We ran PBE on B1 HoS and found that its shear modulus is 44 GPa and its Young's modulus is 115 GPa.

We ran r2SCAN on K2MnCl6 in Fm-3m and found that its density is 2.52 g/cm³, its energy above competing phases is -80 meV/atom and its cohesive energy is 3.13 eV/atom. Experimentally, it has a density of 2.56 g/cm³ (K2PtCl6 type, powder, X-ray density).

When Co2Mn3O8 in R3m is calculated with r2SCAN, the volume is 10.2 Å³/atom. Measurements on Co2Mn3O8 (Pmn21) find a volume of 10.16 Å³/atom (diffraction).

We ran a learned potential, on a structure that the potential relaxed and DFT didn't on CsNi2Te2 in I4/mmm and found that its volume by a learned potential, on a structure that it relaxed and DFT didn't is 26.03 Å³ per atom, its formation energy by a learned potential, on a structure that it relaxed and DFT didn't is -0.514 eV per atom and its energy above rivals by a learned potential, on a structure that it relaxed and DFT didn't is 33 meV per atom.